First-principles data

Within r2SCAN+rVV10, NaTl4In5Se10 (R-3m) is found to have an average volume per atom of 26.1 Å³/atom.
Within DFT (r2SCAN), ZnNi(CN)4 (P42/mcm) (no spin) is found to have an average volume per atom of 17.8 Å³/atom.
monoclinic Y10HfN12 (Cm) was studied in DFT (r2SCAN), where its average volume per atom equals 14.2 Å³/atom.
Within r2SCAN+rVV10, rhombohedral Mg2In2Se5 (R3m) is found to have an average volume per atom of 25.5 Å³/atom.
Within DFT (r2SCAN), tetragonal CsPt8Si8 (P4/m) is found to have an average volume per atom of 19.2 Å³/atom.
Within DFT (r2SCAN), RhPdAl2 (Pmma) is found to have an average volume per atom of 13.7 Å³/atom.
orthorhombic TiIr2 (Cmmm) was studied in DFT (r2SCAN), where its average volume per atom equals 14.5 Å³/atom.
Within DFT (r2SCAN), orthorhombic Ga2SbAs (Pmc21) is found to have an average volume per atom of 25.7 Å³/atom.
Within DFT (r2SCAN), orthorhombic BaZnO2 (Pnma) is found to have an average volume per atom of 15.8 Å³/atom. Experiment gives BaZnO2 (P3121) a volume of 16.84 Å³/atom (diffraction).
Nb3NiIr4 (I4/mmm) was studied in BEEF-vdW, where its average volume per atom equals 15.4 Å³/atom.
orthorhombic VSeS (Imma) was studied in DFT (r2SCAN), where its average volume per atom equals 19.4 Å³/atom.
cubic NaBa4Lu3H6O6 (Im-3m) was studied in DFT (r2SCAN), where its average volume per atom equals 15.7 Å³/atom.
triclinic NiFeTi3Mo17S39 (P1) was studied in DFT (r2SCAN), where its average volume per atom equals 18.4 Å³/atom.
orthorhombic BeSiP2 (Cmmm) was studied in DFT (r2SCAN), where its average volume per atom equals 17.5 Å³/atom.
Within DFT (r2SCAN), tetragonal SrAu2O2 (I41/amd) is found to have an average volume per atom of 17.5 Å³/atom.
monoclinic CuMgBeAlS4 (Pc) was studied in DFT (r2SCAN), where its average volume per atom equals 18.3 Å³/atom.